Compound & Symmetry & Case & Functional & Remark & Result & expt. \\
\hline
MgCu$_{2}$GeSe$_{4}$ & I-42m & -1.5% strain applied along the [001] axis & revPBE0 & - & computed lowest direct bandgap 1.943 eV & - \\
ordered Zn$_{2}$Sn$_{0.5}$Ge$_{0.5}$O$_{4}$ & F-43m & - & r2SCAN meta-GGA & - & atomic volume 10.9 Å^3/atom & - \\
Hf$_{2}$TiTe$_{6}$ & P-3m1 & - & HSE06+D3(BJ) & - & atomic volume 26.7 Å^3/atom & - \\
Ti3RuAl2N2 & P3m1 & - & r2SCAN+SOC & - & heat of formation -0.92 eV atom⁻¹ & - \\
MgZrRuAu & P4mm & - & r2SCAN meta-GGA & - & basal-plane resistivity scaling figure of merit (ρ$_{0λ}$) 17.64 10⁻¹⁶ Ω m²; ρλ figure of merit for c-axis transport 8.814 10⁻¹⁶ Ω m² & - \\
Rh2O3(II)-type In$_{2}$O$_{3}$ & - & (010) in-plane biaxial strain of +3% & PBE0-1/3 & without LO-TO splitting & ω$_{max}$(Γ) 605 cm^-1 & unstrained In2O3 (cubic bixbyite, Ia-3): highest zone-centre phonon 636.2 cm⁻¹ (single crystal, 10 K, Raman spectroscopy) \\
Sc2NiP & Amm2 & - & r2SCAN meta-GGA & - & ρ$_{calc}$ 4.465 g/cc; nearest-neighbor distance averaged over all atoms 2.532 angstrom; length of lattice vector a 3.755 angstrom; cell parameter along the b axis 3.654 angstrom; lattice constant c 9.735 angstrom; mean P-site bond distance (CN = 9) 2.653 angstrom & - \\
ordered Cs$_{0.8}$K$_{0.2}$H & R-3m & - & r2SCAN meta-GGA & doubtful & m$_{e}$* 0.50 m_e & - \\